First-principles data

With HSE06, we obtain for DyTaO4 [C2/c] (remark: 4f levels left out) a calculated smallest direct gap of 5.91 eV. With PBE, we obtain for hexagonal NiSn [P63/mmc, No. 194] a V/N of 18 Å^3/atom. In the lab, it shows a volume of 18.18 Å³/atom (diffraction). With r2SCAN+rVV10, we obtain for Fe2SeS3 [Pm] a heat of formation of -0.5 eV atom⁻¹. Calculations on tetragonal Fr2YBr5 [P4/mmm, No. 123] with r2SCAN+rVV10 yield a V/N of 43 Å^3/atom. Calculations on Na2AgI4 [P-1] with r2SCAN yield a heat of formation of -0.8 eV atom⁻¹. Calculations on NaBeAs [P63/mmc] with r2SCAN yield a V/N of 19 Å^3/atom. In the lab, NaBeAs (P63/mmc) shows a volume of 18.85 Å³/atom (diffraction). Calculations on MgAg3Ga2 [P-3m1] with PBE yield a K0 of 68 GPa. With r2SCAN, we obtain for cubic NiIrBe2 [Fm-3m, No. 225] a magnetization M of 0.0 Bohr magnetons per atom.